Experiment gives Ge (Fd-3m) a volume of 22.64 Å³/atom (298 K, diffraction). diamond-cubic germanium was studied in PBE, where its volume equals 24 Å³/atom.
A S_{N} center in Ti2CN (R-3m, No. 166) (1 of 7 replaced) was studied in r2SCAN, where its density of states within about 0.4 eV of the Fermi level equals 0.329 states/eV per atom.
A neutral S_{i} center in Chevrel-phase lanthanum molybdenum sulfide (supercell of 30 atoms) was studied in PBE (remark: doubtful), where its density of states within about 0.4 eV of the Fermi level equals 0.275 states/eV per atom.
Li4Sr3PbN4 (I-42m) was studied in vdW-DF-C09, where its formation energy equals -0.7 eV/atom.
Within SevenNet-l3i5 (machine-learned potential), an Al_{Si} center in cubic strontium disilicide (1 of 16 replaced) is found to have a substitution energy of 0.1 eV.
A neutral Y interstitial in β-Y2Si2O7 (C2/m) (33-atom cell, from the pure elements) was studied in revPBE (remark: doubtful: it includes the strain energy of another functional's geometry), where its formation energy equals 4.3 eV.
A (010)-oriented surface of ordered Si0.5Ge0.5 (Amm2, No. 38) (5.9 Å thick hydrogen-passivated film) was studied in PBE, where its distance between the film's outermost nuclei other than H equals 3.941 Å and its shortest distance between two atoms other than H equals 2.359 Å.
The (001) surface of rock-salt InN (Fm-3m) (20.9 Å film) was studied in PBE, where its density of states within about 0.2 eV of the Fermi level equals 0.038 states/eV per atom.
Within MACE-MPA-0 (machine-learned potential), TiCr2Mo3N6 (P-31m, No. 162) is found to have a volume of 9 Å³/atom.
Within PBEsol, Na2LiN3O6 (Imm2, No. 44) is found to have a calculated band gap of 2.1 eV.
VNbS4 (Pm, No. 6) was studied in PBE+D3(BJ), where its formation energy equals -1.1 eV/atom.
Within LDA, Hf substituting for Sb (site 1 of 2) in GeBi2Sb2Te7 (P3m1) (1 in 6) (remark: doubtful) is found to have a net spin moment of the cell of 0.001 μB and a largest spin moment on one atom of 0.000 μB.
A (110) thin film of niobium metal (thickness ≈ 9 Å, Au substituted for the outermost Nb) was studied in LDA, where its density of states within about 0.2 eV of the Fermi level equals 0.910 states/eV per atom.
A (001)-oriented surface of ordered SrHf0.5Zr0.5O3 (P2_1/c, No. 14) (film thickness 11.7 Å) was studied in PBE, where its ionization energy equals 5.7 eV.
A Sn_{Sb} center (site 3 of 3) in ordered Ga0.5Al0.5As0.25Sb0.75 (R3m, No. 160) (dopant: Sn, 16.7%) was studied in PBEsol, where its lattice constant a equals 4.244 Å, its lattice constant c equals 42.31 Å, its mean distance from the doped site to its 4 nearest neighbours equals 2.681 Å and its change in volume per atom equals 0.036 %.
Si2CGe (Pmn2_1, No. 31) was studied in PBEsol, where its formation energy equals 0.2 eV/atom.